Simulation summary

LaB6 (Pm-3m)
functional: r2SCAN meta-GGA
magnetic moment per atom: 0.00 μ_B/atom

AsPdPt (No. 189)
functional: r2SCAN meta-GGA
formation energy from the elements: -0.26 eV atom⁻¹

L12 Rh<sub>3</sub>Th
functional: DFT (PBE)
magnetic moment per atom: 0.00 μ_B/atom

Ni<sub>4</sub>YZn<sub>2</sub> (No. 136), H in an interstitial position (H<sub>i</sub>)
functional: r2SCAN meta-GGA
E<sub>bind</sub> (single H interstitial): 0.37 eV
relaxation volume of one H interstitial: 1.9 Å^3
change in total magnetic moment of the cell on adding one H atom: 0.00 μB

SrLu11Ir12 (P4/mmm), (001) surface
functional: r2SCAN meta-GGA
surface energy per unit area: 1.45 J/m²

AlNb<sub>4</sub>SiSn<sub>2</sub> (No. 140)
functional: r2SCAN meta-GGA
V/N: 17.8 Å³/atom

BiO<sub>7</sub>PbRe (No. 148)
functional: r²SCAN+rVV10
V/N: 16.5 Å³/atom

ThNiSn (F-43m)
functional: r²SCAN+rVV10
V/N: 23.3 Å³/atom
lab value: volume 23.31 Å³/atom (diffraction)

Bi<sub>3</sub>Er<sub>3</sub>Ni<sub>2</sub> (No. 44)
functional: r2SCAN meta-GGA
formation energy from the elements: -0.81 eV atom⁻¹

AuBO3 (C2/c)
functional: r²SCAN+rVV10
ρ: 7.35 g/cm^3
formation energy with respect to competing phases: 83 meV/atom
atomization energy per atom: 5.03 eV atom⁻¹

K<sub>4</sub>P<sub>2</sub>Zn (No. 166)
functional: r2SCAN meta-GGA
ρ: 1.97 g/cm^3
formation energy with respect to competing phases: -75 meV/atom
atomization energy per atom: 2.19 eV atom⁻¹

HgO<sub>9</sub>P<sub>3</sub>Y (No. 188)
functional: r2SCAN meta-GGA
V/N: 17.0 Å³/atom

CuHfSi (No. 62)
functional: r2SCAN meta-GGA
ρ: 9.98 g/cm^3
formation energy with respect to competing phases: -37 meV/atom
atomization energy per atom: 5.61 eV atom⁻¹
density of states at the Fermi level: 0.39 per eV per atom

O<sub>12</sub>PbSn<sub>3</sub>Zn<sub>4</sub> (No. 1), (01-1) surface
functional: band alignment in G0W0 (on r²SCAN's bands)
G₀W₀ ionisation potential (IP): 8.98 eV
G0W0 electron affinity: 6.22 eV

C15 Au<sub>2</sub>Pb, (110) surface
functional: r2SCAN meta-GGA
surface energy per unit area: 0.69 J/m²

AsNiSe (No. 198), (100) surface, without spin polarization
functional: r2SCAN meta-GGA
surface energy per unit area: 0.53 J/m²

dipotassium molybdate (No. 12)
functional: r2SCAN meta-GGA
stabilization energy due to electron self-trapping: 0.99 eV
energy of the self-trapped electron level below the conduction band edge: 2.27 eV
E<sub>CBM</sub> − E<sub>level</sub> for an electron self-trapped on molybdenum: 2.27 eV

Mn<sub>5</sub>Os<sub>4</sub>Re (No. 65)
functional: r2SCAN meta-GGA
magnetic moment per atom: 1.42 μ_B/atom

Na3ZnB5O10 (P21/c)
functional: r2SCAN meta-GGA
ρ: 2.72 g/cm^3
formation energy with respect to competing phases: -1 meV/atom
atomization energy per atom: 5.79 eV atom⁻¹
lab value: density 2.668 g/cm³ (calculated from X-ray cell, X-ray diffraction)

HS–Si(O)(O)–CH<sub>2</sub>–Si–F dimer under −1% strain
functional: DFT (PBE)
combined strain and steric hindrance energy: 0.92 eV per dimer
ionisation potential: 4.93 eV

germanium in silicon (001) under chlorine at Δμ = −0.45 eV
functional: r2SCAN meta-GGA
γ<sub>surf</sub>: 0.859 J/m²
clearing chemical potential: -0.996 eV
absolute chemical potential offset from the nearest phase boundary: 0.55 eV
segregation energy E<sub>seg</sub>: -0.0340 eV

LaPd (No. 225), without spin polarization
functional: r2SCAN meta-GGA
formation energy from the elements: -0.77 eV atom⁻¹
lab value: LaPd (Cmcm): formation enthalpy -150 kJ/mol (298 K, high temperature calorimetry)

Cl<sub>2</sub>SSr<sub>2</sub> (No. 164)
functional: r²SCAN+rVV10
calculated offset of the lowest direct gap above the band gap E<sub>g</sub> in a free-standing single layer: 0.31 eV
IP of the freestanding monolayer: 7.23 eV
vacuum-level shift from one side of a freestanding layer to the other: 0.00 eV
calculated bandgap difference ΔE<sub>g</sub> (isolated layer minus bulk crystal): 0.11 eV
areal magnetization of an isolated monolayer: 0 μB per nm²

BiIO<sub>6</sub> (No. 146)
functional: optB86b-vdW
ρ: 5.90 g/cm^3
formation energy with respect to competing phases: 307 meV/atom

NiRuSc (No. 74), neutral Ni monovacancy (V<sub>Ni</sub>), in the nickel-rich limit
functional: r2SCAN meta-GGA
E<sub>f</sub>: 2.03 eV

marcasite-type ruthenium diarsenide, (101) surface
functional: r²SCAN+rVV10
vacuum work function: 4.91 eV

NV⁻ in 3C-SiC at (−1.5, −1.5, 0)% strain
functional: VASP (PBE, k-mesh)
E<sub>ZPL</sub>: 1.052 eV
HR parameter S: 1.42
radiative recombination lifetime: 77.1 ns

PbRu<sub>2</sub>Th<sub>2</sub> (No. 65), (010) surface
functional: PET-MAD
adsorption energy of intact N<sub>2</sub> from a machine-learned potential, with geometries optimized by the same potential: -0.79 eV

ThCr2Si2-type BaRu2As2 (I4/mmm)
functional: DFT (PBE)
ρ: 7.49 g/cm^3
formation energy with respect to competing phases: -139 meV/atom
atomization energy per atom: 4.96 eV atom⁻¹
density of states at the Fermi level: 0.35 per eV per atom

Si: silicon with 1 B added and 3 Si removed, in charge state −1, structure 33c2a7
functional: our DFT code (PBEsol)
energy change from the start: -2.27 eV

N<sub>2</sub>SeTa<sub>2</sub> (No. 164)
functional: r²SCAN+rVV10
formation energy from the elements: -1.03 eV atom⁻¹

GaAs grown in a hydrogen ambient (10^−1 bar, 600 °C, anion share 0.5) with Zn at a doping level of 10^19 cm⁻³ and given a post-growth anneal at 450 °C
functional: our DFT code (r²SCAN)
base-10 logarithm of the hole concentration per cm³: 19.00
acceptor binding energy: 0.0222 eV
log10 of the solid solubility limit in atoms/cm³: 20.34
supersaturation Δμ: -0.533 eV